Simulation summary

Q: What does DFT-r2SCAN give for Gd3AgO6 (P-1)?
A: The cell volume per atom is 14.0 Å³/atom.

Task: estimate the DFT-r2SCAN result for CNaO3Tl (C2/m, monoclinic).
Answer: cell volume per atom 14.1 Å³/atom

Task: estimate the r²SCAN+U+rVV10 result for K2HgMnCl6 (P-1).
Answer: cell volume per atom 25.8 Å³/atom

Q: What does r²SCAN+U+rVV10 give for Fe2(C2O4)(HPO4)2·2H2O (P-1, triclinic)?
A: The cell volume per atom is 10.1 Å³/atom.
Experimentally, it has a volume of 10.45 Å³/atom (293 K, diffraction).

Q: What does DFT-r2SCAN give for F14Hg3Rb6 (P3, trigonal)?
A: The cell volume per atom is 22.2 Å³/atom.

Q: What does DFT-r2SCAN give for InPd4Sc3 (P4/mmm, tetragonal)?
A: The cell volume per atom is 17.7 Å³/atom.

Task: estimate the DFT-r2SCAN result for AgMg7Pd2 (P3m1, trigonal).
Answer: cell volume per atom 20.2 Å³/atom

Task: estimate the DFT-r2SCAN result for Cu3Zn2Ga8 (P2/m).
Answer: cell volume per atom 16.0 Å³/atom

Task: estimate the DFT-r2SCAN result for YTiAu4 (P4/mmm).
Answer: cell volume per atom 18.8 Å³/atom

Task: estimate the DFT-r2SCAN result for GaSnY (I4_1md, tetragonal).
Answer: cell volume per atom 24.2 Å³/atom

Task: estimate the DFT-r2SCAN result for Al4GaZn (P2_1/m, monoclinic).
Answer: cell volume per atom 15.9 Å³/atom

Q: What does DFT-r2SCAN give for NaP2S6Sb (P2_1/c, monoclinic)?
A: The cell volume per atom is 23.2 Å³/atom.

Q: What does DFT-r2SCAN give for AlFeSi (I4mm, tetragonal)?
A: The cell volume per atom is 12.1 Å³/atom.

Q: What does DFT-r2SCAN give for K3AcOs2O9 (P-3m1)?
A: The cell volume per atom is 14.4 Å³/atom.

Task: estimate the DFT-r2SCAN result for AcGa(PO4)2 (P-3).
Answer: cell volume per atom 12.3 Å³/atom

Task: estimate the r²SCAN+rVV10 result for AsP3 (R3m, rhombohedral).
Answer: cell volume per atom 23.0 Å³/atom

Q: What does r²SCAN+U give for AcMoO8P2 (P-3, trigonal)?
A: The cell volume per atom is 13.2 Å³/atom.

Q: What does DFT-r2SCAN give for Ca2F6RbTl (Fm-3m, cubic)?
A: The cell volume per atom is 17.6 Å³/atom.

Task: estimate the DFT-r2SCAN result for CaNiSiN (P4/nmm).
Answer: cell volume per atom 13.9 Å³/atom

Task: estimate the r²SCAN+rVV10 result for Bi2CaIn4 (P2_1/c, monoclinic).
Answer: cell volume per atom 29.7 Å³/atom

Q: What does DFT-r2SCAN give for SrGa3Al9O19 (P63/mmc)?
A: The cell volume per atom is 9.5 Å³/atom.

Task: estimate the DFT-r2SCAN result for Sr2CuS3 (Immm).
Answer: cell volume per atom 23.6 Å³/atom

Q: What does DFT-r2SCAN give for In3Ru2Sc3 (P-62m, hexagonal)?
A: The cell volume per atom is 19.7 Å³/atom.

Q: What does DFT-r2SCAN give for AgAlGa2 (R3m, rhombohedral)?
A: The cell volume per atom is 16.9 Å³/atom.